First-principles data

At the PET-OMAD-S (machine-learned potential) level, SnSi4Ge5 (I-4m2) shows a K0 of 69 GPa.
At the SevenNet-l3i5 (machine-learned potential) level, vacancy-ordered double perovskite potassium hexabromoplatinate ((001) biaxial strain, ε = +1.5%) shows a strain-induced change in total energy of 0.706 meV/atom and a mean in-plane normal stress in the tension-positive convention of 0.223 GPa.
At the PBE level, Al3P2As (Imm2) shows a cell volume per atom of 21.7 Å3/atom.
At the rVV10 level, CaSnO2 (P4mm) shows a density of 4.401 g/cm³, an avg. NN distance rNN of 2.238 Å, a lattice constant a of 4.022 Å, a c-axis length of 4.449 Å and an avg. NN distance at the Ca site (4 neighbors) of 2.274 Å.
At the LDA level, CaZnO2 (R3m) (R3m ordering, 38% unlike pairs) (remark: doubtful: it includes the strain energy of another functional's geometry) shows a formation enthalpy of -2.45 eV/atom.
According to PBE, ordered Hf0.75Zr0.25O2 (P-42m) ((001) biaxial strain, ε = +2.4%) has a strain-induced change in total energy of 21.27 meV/atom and a mean in-plane normal stress in the tension-positive convention of 12.30 GPa.
According to LDA, Zn2FeSi (Fm-3m) (remark: not the ground state) has a net magnetic moment μ of 0.32 μ_B/atom.
According to GFN1-xTB (tight binding), fluorite-type nickel disilicide (under uniaxial strain of +3% in the [001] direction) has a lowest zone-center optical phonon frequency (negative if imaginary) of 149.1 cm-1.
According to LAK, tellurium (C2/m) has a cell volume per atom of 35.1 Å3/atom. Measurements on Te (P3221) find a volume of 33.77 Å³/atom (diffraction).
At the PBE+D3(BJ) level, ordered GaTe0.5Se0.5 (P-6m2) (4 GPa) shows a computed bandgap of 0.16 eV. Experiment gives GaTe0.5Se0.5 (alloy, monoclinic, C2/m) a band gap of 1.8 eV (nanostructure, photoluminescence).
At the PBE level, Co2RhNiP2 (P-62m) (10 GPa) shows a net magnetic moment μ of 0.06 μ_B/atom.
At the MACE-MPA-0 (machine-learned potential) level, Na2H4NiSe2O10 (P-1) ((100) biaxial strain, ε = +2%) shows a cell volume per atom of 11.6 Å3/atom.
At the PET-OMAD-S (machine-learned potential) level, GePb3 (P2/m) shows a cell volume per atom of 27.9 Å3/atom.
At the PET-OMAD-S (machine-learned potential) level, Ti2SiGe (Immm) shows a modulus of rigidity (Hill average) of 42.96 GPa, a Hill-averaged Young's modulus of 115.8 GPa, a Poisson's ratio (Voigt–Reuss–Hill average) of 0.348, a longitudinal wave velocity of the polycrystalline aggregate of 5.792 km s⁻¹, an isotropic aggregate VS of 2.793 km s⁻¹ and an elastic Debye temperature θD of 380.6 K.
According to PBE+U, SrNiMn3O8 (R-3m) has a maximum local spin moment of 3.190 μB.
According to PBE, Cd2HgSTe2 (P3m1) has a lowest zone-center optical phonon frequency (negative if imaginary) of 21.55 cm-1.
At the r²SCAN level, BaCuRuAs2 (I-4m2) ((001) biaxial strain, ε = +0.5%) shows a D(E) averaged from about 0.2 eV below to about 0.2 eV above EF of 0.660 states/eV per atom, a strain-induced change in total energy of 0.291 meV/atom and a mean in-plane normal stress in the tension-positive convention of 0.564 GPa.
At the RPBE level, Fe2Co3Pt3 (P4mm) shows a D(E) averaged from about 0.2 eV below to about 0.2 eV above EF of 0.766 states/eV per atom, a spin polarisation in the vicinity of the Fermi level of -46.16 % and a maximum local spin moment of 2.947 μB.
At the PBE level, fcc indium shows a D(E) averaged from about 0.2 eV below to about 0.2 eV above EF of 0.468 states/eV per atom, a Fermi velocity averaged over the Fermi surface of 14.02 10⁵ m/s, a modulus of rigidity (Hill average) of 2.74 GPa, a Hill-averaged Young's modulus of 8.03 GPa, an elastic constant C11 of 36.94 GPa and an elastic constant C12 of 36.55 GPa. As measured, In (I4/mmm) has a Young's modulus of 10.8 GPa (in tension). As measured, In (face-centred tetragonal, I4/mmm) has a shear modulus of 3.73 GPa.
At the r²SCAN level, monoclinic Nb6C5 (C2/m) (remark: doubtful: it includes the strain energy of another functional's geometry) shows a formation enthalpy of -0.75 eV/atom.
According to PET-OMAD-S+D3(BJ) (machine-learned potential), ordered W0.5Mo0.5SSe (P-6m2) ((0001) biaxial strain, ε = +1.5%) (remark: without LO-TO splitting) has a highest Γ-point phonon frequency of 442 cm-1.
According to PET-OMat-S (machine-learned potential), CdPbSeTe (P3m1) has a lowest zone-center optical phonon frequency (negative if imaginary) of 14.45 cm-1.
According to PBEsol, Fe12Pt3Pd (I4/mmm) (under uniaxial strain of +1% in the [001] direction) has a cell volume per atom of 12.4 Å3/atom.
At the RPBE level, ordered MnS0.5Te0.5 (Cm) shows a net magnetic moment μ of 2.48 μ_B/atom.